Calculated properties

We ran r²SCAN on orthorhombic Ru2DyCP [Cmcm] and found that its volume is 14.5 Å³ per atom. When KBaBe3P3 [P4/nmm] is calculated with r²SCAN+rVV10, the volume is 18.4 Å³ per atom. We ran r²SCAN+rVV10 on Ca2AsI [R-3m] and found that its formation energy is -1.65 eV per atom. We ran HSE06 on Mg$_{3}$BN$_{3}$ [P6$_{3}$/m] and found that its calculated least direct gap is 3.79 eV. When Na$_{3}$YCl$_{6}$ [R3] is calculated with r²SCAN+rVV10, the density is 2.42 g/cm³, the energy above competing phases is 1 meV/atom and the cohesive energy is 3.93 eV/atom. When ZnGa$_{8}$As$_{9}$ [I$\bar{4}$m2] is calculated with r²SCAN, the volume is 22.6 Å³ per atom. When Lu$_{3}$InSe$_{6}$ [C2/m] is calculated with r²SCAN+rVV10, the formation energy is -1.67 eV per atom. When the (112) surface of D022 MoNi3 [I4/mmm] is calculated with PET-MAD, on structures that it relaxed and DFT didn't (remark: on (112), nearest to Mo and Ni), the barrier to splitting gaseous N2 by a learned potential, which relaxed the structures is 0.43 eV, the barrier to splitting adsorbed N2 by a learned potential, which relaxed the structures is 0.99 eV and the transition-state energy for splitting N2 by a learned potential, which relaxed the structures is 0.43 eV. We ran HSE06 on MoO3-II [P21/m] and found that its calculated least direct gap is 4.23 eV. Experiment gives MoO3 (orthorhombic alpha-MoO3, Pnma) a smallest direct gap of 3.2 eV (nanostructure, diffuse reflectance spectroscopy). We ran RPBE on the (010) surface plane of Th$_{2}$Ir$_{2}$Pb [Cmmm] (remark: on the Th side of (010), nearest to Ir) and found that its barrier to splitting gaseous N2 in RPBE is 1.15 eV, its barrier to splitting adsorbed N2 in RPBE is 1.29 eV, its transition-state energy for splitting N2 in RPBE is 1.15 eV and its energy of N2's fragments side by side in RPBE is -0.44 eV. We ran PBE barriers and bonds in kinetic Monte Carlo on Rh deposited on Rh(100) at 640 K at a rate of 3 ML/s and found that its log10 of the islands per cm² is 12.73 and its seed left bare at 1 ML is 10.3 %. We ran r²SCAN+rVV10 on the (10$\bar{1}$4) surface plane of geikielite (MgTiO$_{3}$) and found that its semilocal ionisation energy is 7.68 eV and its semilocal electron affinity is 3.62 eV. When BaPtTl [P4/nmm] is calculated with r²SCAN, the formation energy is -0.58 eV per atom. When He at an interstitial site in ZrPtGe [F$\bar{4}$3m] is calculated with r²SCAN, the binding energy of one added He atom is -1.05 eV, the volume that one added He atom takes up is 2.6 Å³ and the change of the cell's net moment with one He atom added is 0.00 μB. We ran PBEsol on BN: monolayer hexagonal BN with 2 C and 2 O added, structure f21abe and found that its energy from the start is 1.23 eV. When the (01$\bar{1}$8) surface plane of Na$_{2}$CoIrS$_{4}$ [R$\bar{3}$m] (spin polarization neglected) is calculated with r²SCAN+rVV10, the surface energy is 0.73 J/m².